[optB86b-vdW] Bi₂Ge₂S₅ (P3̄m1, #164): E_form = -0.35 eV per atom
[r2SCAN+rVV10] SrPbGeSe₄ (Ama2, #40): density = 5.72 g/cm³, decomposition energy ΔEd (compound minus competing phases) = -6 meV per atom, cohesive energy Ec = 3.87 eV per atom
[r2SCAN+U] lithium nickel oxide (P2₁/c, #14): total magnetic moment per atom = 0.25 Bohr magnetons per atom
[r2SCAN+U] Li3Co5O10 (C2/m): density = 4.90 g/cm³, decomposition energy ΔEd (compound minus competing phases) = 38 meV per atom
[r2SCAN+rVV10] Nb₃RhH (P4₂/mmc, #131): atomic volume = 14.2 Å3/atom
[r2SCAN+rVV10] Y₈C₃I₉ (C2/m, #12): atomic volume = 28.7 Å3/atom
[DFT-PBE] TaO₂(ClO₂) (P2₁, #4): atomic volume = 16.8 Å3/atom
[DFT-r2SCAN] Zn₂Sn₅P₄Cl₄ (P2/m, #10): atomic volume = 26.0 Å3/atom
[r2SCAN+rVV10, from the optical spectrum] AgBaO₂ (Cmcm, #63): ħω_p (Drude) = 3.21 eV
[DFT-r2SCAN] LuOs₃B₂ (P6/mmm, #191): atomic volume = 13.1 Å3/atom; vs measured: volume 13.16 Å³/atom (diffraction)
[DFT-PBEsol] LiBe₂B₂ (I4₁/amd, #141): density = 1.70 g/cm³, D(EF) = 0.21 per eV per atom
[DFT-HSE06] CdInBr₃ (Pnma, #62): calculated Eg (direct) = 2.91 eV
[r2SCAN, from the optical spectrum] SrAgO₂ (P4/mmm, #123): ħω_p (Drude) = 4.55 eV
[DFT-r2SCAN] Ta2Te (P4/nmm): root mean square Fermi velocity = 2.30 10⁵ m/s, difference between the largest and smallest ωp from the r²SCAN meta-GGA = 1.04 eV
[DFT-HSE06] ZrNF (R-3m): calculated band gap = 3.42 eV
[r2SCAN+rVV10] TeSeO4 (P21): atomic volume = 14.1 Å3/atom; vs measured: TeSeO4 (P1): volume 15.14 Å³/atom (diffraction)